[r²SCAN+rVV10] Bi4NbBa4 (P4_2/nmc), (110) facet: surface energy = 0.37 J/m^2
[r²SCAN+rVV10] SnGeSe2 (Pmc2_1): ΔH_f = -0.34 eV per atom
[r²SCAN+rVV10] CuSrN (P4/mmm): density = 5.24 g/cc, signed distance to the hull of all other phases (positive above) = 89 meV atom⁻¹, cohesive energy per atom = 4.11 eV per atom, density of states at the Fermi energy = 0.23 per eV per atom
[r²SCAN+rVV10] AgI (P-3m1), (01-11) facet: surface energy = 0.24 J/m^2
[r2SCAN] Ga4Pd6La (P-6m2): volume per atom = 16.7 A^3/atom
[HSE06] NbRb3TeS3 (P1): theoretical energy gap = 2.55 eV
[an optimally tuned hybrid with spin-orbit coupling] HgCd5Te2Se4 (C2): theoretical energy gap = 1.34 eV
[derived from a search for surface states (r²SCAN)] AgGaAl2P2S2 (Pmc21): surface-to-bulk band gap ratio (semilocal DFT) = 98 %
[HSE06] NbV3O10 (P21): theoretical direct band gap = 3.20 eV
[r2SCAN] Mg9S8Cl14 (P-1): incompressibility = 19 GPa
[r2SCAN] ScZr6TaC8 (Fm-3m): ΔH_f = -0.95 eV per atom
[rev-vdW-DF2] Al2MgTe4 (P6_3mc): net magnetization = 0.00 μB/atom
[r2SCAN] NaAlSi (P4/nmm), (001) surface: surface energy = 0.27 J/m^2
[HSE06] AlInS3 (Cc): net magnetization = 0.00 μB/atom
[r2SCAN] YLa3Si4O13 (P-1): density = 4.96 g/cc, signed distance to the hull of all other phases (positive above) = 52 meV atom⁻¹, cohesive energy per atom = 6.79 eV per atom
[HSE06] GaAsO4 (Pnma): theoretical direct band gap = 4.81 eV
[HSE06] GeSi38BC39As (P1): theoretical energy gap = 2.91 eV
[r²SCAN+rVV10] Rh2Se3 (Pbcn): G = 69 GPa, Young's modulus of elasticity = 177 GPa
[r2SCAN] AgMg3La8Si8 (P4/m): ΔH_f = -0.69 eV per atom
[r²SCAN+rVV10] BeHf3Si2Te (Cmcm): ΔH_f = -0.83 eV per atom
[r2SCAN] Co2ThSi2 (I4/mmm), (001) facet: adsorption energy of intact CH4 (r²SCAN) = -0.13 eV
[PET-MAD] LiPdIn2 (Fm-3m), temperature: 1200: difference between the highest and lowest coefficients of linear thermal expansion along the lattice axes over 300–1200 K, from molecular dynamics with a universal machine-learning interatomic potential = 0.0 ppm/K
[r2SCAN] Ta2BaO6 (Pmma): volume per atom = 14.1 A^3/atom
[r²SCANh] Bi4GaGe4O18As (P1): net magnetization = 0.00 μB/atom
[HSE06] CoLi2N (P2_1/c): theoretical energy gap = 0.14 eV
[r2SCAN] Ir6Y2Si (Fm-3m), Va_Y (q = 0): vacancy-induced change in total magnetic moment = 0.00 Bohr magnetons
[r2SCAN] Zn7Cu4PdRh4Ge2 (P4/mmm): ΔH_f = -0.33 eV per atom
[r²SCAN+rVV10] PrC12Br2 (C2/m): volume per atom = 14.2 A^3/atom
[r2SCAN] cubic perovskite BaNbO3 (Pm-3m), (100) surface: surface energy = 1.27 J/m^2
[r2SCAN] CsCl-type CdAu: volume per atom = 18.8 A^3/atom [experimental value: volume 18.30 Å³/atom (diffraction)]
[r²SCAN0] Mg16Ca7GeF48 (P1): ΔH_f = -3.93 eV per atom
[r2SCAN] PtCa4 (I4/mmm): ΔH_f = -0.49 eV per atom